In4Se3S (P3m1) / r2SCAN meta-GGA (remark: doubtful: it includes the strain energy of another functional's geometry) / formation energy from the elements -0.67 eV per atom
barium bismuth tantalum oxide (Ba2BiTaO6) (Pmm2, orthorhombic) / MACE-MPA-0 (machine-learned potential) / formation energy from the elements -2.61 eV per atom
FeRhPtAl (Pmmm) / DFT (PBEsol) / density of states N(E) averaged over approximately E_F ± 0.2 eV 0.821 states/eV per atom / avg. Fermi velocity v_F 2.834 10⁵ m/s / degree of spin polarisation around E_F -69.59 % / maximum local spin moment 2.990 Bohr magnetons
Ga3Al4PAs6 (Cm) / PET-MAD-S 1.6 (machine-learned potential) / polycrystalline shear modulus in the Voigt-Reuss-Hill approximation 40.97 GPa / Hill-averaged Young's modulus 102.4 GPa
aluminium trichloride (C2/m, monoclinic), (001) in-plane biaxial strain of +0.75% / PBE+D3(BJ) (remark: without LO-TO splitting) / highest-frequency Γ mode without LO–TO splitting 436 cm-1
Zr-Mn-Sn compound ZrMnSn2 (Pmm2, orthorhombic), spin-restricted / r2SCAN meta-GGA (remark: doubtful: it includes the strain energy of another functional's geometry) / ΔE vs. FM start 1434 meV per Mn atom
ordered Ga0.5Al0.5N (P4/mmm, tetragonal), -2% uniaxial strain parallel to [001] / DFT (PBE) (remark: without LO-TO splitting) / highest-frequency Γ mode without LO–TO splitting 665 cm-1
Fe-Co-Ni compound FeCoNi (P3m1, trigonal) / DFT (PBE) / unit-cell edge length a 4.002 Å / lattice constant c 2.438 Å / density 8.517 g/cm^3 / avg. NN distance r_NN 2.410 Å
yttrium aluminum oxide (Y3AlO6) (Cm, monoclinic) / MACE-MPA-0+D3(BJ) (machine-learned potential) / lowest optical phonon frequency at Γ (imaginary shown as negative) 66.75 cm-1
cadmium monoantimonide (Fm-3m, cubic) / DFT (PBEsol) / V/N 25.7 Å³ per atom [lab value: CdSb (Pbca): volume 28.46 Å³/atom (diffraction)]
La3Y3TaNbS14 (P1) / DFT (PBE) / calculated E_g 0.98 eV
CdCsO6P3 (R3, rhombohedral) / DFT (PBEsol) / θ_D from the mean sound velocity 294.6 K
BaCaOSe (P4/mmm), at 1.5 GPa / DFT-LDA / calculated direct gap E_g,dir 1.532 eV
chromic chloride, free-standing 2D crystal, keeping the CrBr3 lattice / DFT (PBE) (remark: without LO-TO splitting) / highest-frequency Γ mode without LO–TO splitting 333 cm-1
ferroelectric lithium metaniobate, +1.6% uniaxial strain parallel to [11-20] / SevenNet-0 (machine-learned potential) / lowest optical phonon frequency at Γ (imaginary shown as negative) 131.8 cm-1
Ir-Ga-Sn compound Ir2GaSn (P-6m2, hexagonal) / PET-OMAD-S (machine-learned potential) / polycrystalline shear modulus in the Voigt-Reuss-Hill approximation 38.86 GPa / Hill-averaged Young's modulus 108.1 GPa / elastic stiffness coefficient c11 168.4 GPa / elastic stiffness coefficient c12 149.2 GPa / elastic stiffness coefficient c13 149.1 GPa / elastic stiffness coefficient c33 313.8 GPa
Fe3Pt2Ni3 (Pmmm), +1% biaxial strain in the (010) plane, other dimensions held / DFT (PBE) / magnetic moment 1.43 μB/atom
ordered WS1.75Se0.25 (Pm, monoclinic), +1% uniaxial strain parallel to [010] / PET-MAD-S 1.6+D3(BJ) (machine-learned potential) / V/N 18.4 Å³ per atom
C2Ge3Pb5 (I-4m2, tetragonal) / PET-OMAD-S (machine-learned potential) / formation energy from the elements 0.86 eV per atom
ScGaO3 (Pnma) / rSCAN / calculated direct gap E_g,dir 5.082 eV
B8N7P (Pm), +0.8% uniaxial strain along [010] / DFT (PBEsol) / unit-cell edge length a 4.585 Å / unit-cell edge length b 2.655 Å / lattice constant c 8.790 Å / density 3.398 g/cm^3 / avg. NN distance r_NN 1.582 Å / distance from phosphorus to the closest atom in its first coordination shell 1.772 Å
HfW2TiO8 (Cmm2), +1.5% biaxial strain in the (001) plane, other dimensions held / DFT-LDA / density of states N(E) averaged over approximately E_F ± 0.4 eV 0.451 states/eV per atom
Zr2CoNiIn (Cmmm), -0.75% biaxial strain in the (001) plane / DFT (PBEsol) / unit-cell edge length a 9.993 Å / unit-cell edge length b 10.09 Å / lattice constant c 3.267 Å / density 8.370 g/cm^3 / avg. NN distance r_NN 2.613 Å / distance from zirconium to the closest atom in its first coordination shell 2.579 Å
potassium cadmium phosphide (K4CdP2) (R-3m, rhombohedral), +2% uniaxial strain parallel to [0001] / DFT-LDA / unit-cell edge length a 5.490 Å / lattice constant c 27.01 Å / density 2.337 g/cm^3 / avg. NN distance r_NN 2.871 Å / distance from phosphorus to the closest atom in its first coordination shell 2.382 Å / longest center-to-vertex distance in the P coordination polyhedron 2.382 Å [lab value: unstrained K4CdP2 (R-3m): a = 5.681 Å (single crystal, single-crystal X-ray diffraction)]
hafnium molybdenum titanium oxide (HfMoTi2O8) (P2, monoclinic) / PET-OMat-S (machine-learned potential) (remark: without LO-TO splitting) / highest-frequency Γ mode without LO–TO splitting 778 cm-1
ordered Si0.5Ge0.5 (R-3m, rhombohedral), keeping the SiSn lattice / revPBE (remark: doubtful) / density of states N(E) averaged over approximately E_F ± 0.2 eV 0.057 states/eV per atom
24R-zinc monosulfide (R3m, rhombohedral), (11-20) in-plane biaxial strain of -1.5% / DFT (PBE) / calculated E_g 2.07 eV [lab value: unstrained ZnS (zinc blende, F-43m): band gap 3.68 eV (direct, bulk)]
CrN (P-6m2) / WC / calculated E_g 0.00 eV
tantalum titanium vanadium silicide (TaTi2VSi4) (Pmmm, orthorhombic), (001) in-plane biaxial strain of -3.6% / DFT (PBE) / longest center-to-vertex distance in the Si coordination polyhedron 2.925 Å / out-of-plane strain ε_⊥ for the (001) orientation 3.963 %
SbNbO4 (Cmmm) / DFT-LDA / lowest optical phonon frequency at Γ (imaginary shown as negative) -210.9 cm-1
2H-aluminium nitride, +3% uniaxial strain parallel to [11-20] / DFT (PBEsol) / ⟨ε_⊥⟩ -0.808 %
Sr-Hg-Cd-In compound Sr2Hg4CdIn (R-3m, rhombohedral) / DFT (PBE) / density of states N(E) averaged over approximately E_F ± 0.2 eV 0.431 states/eV per atom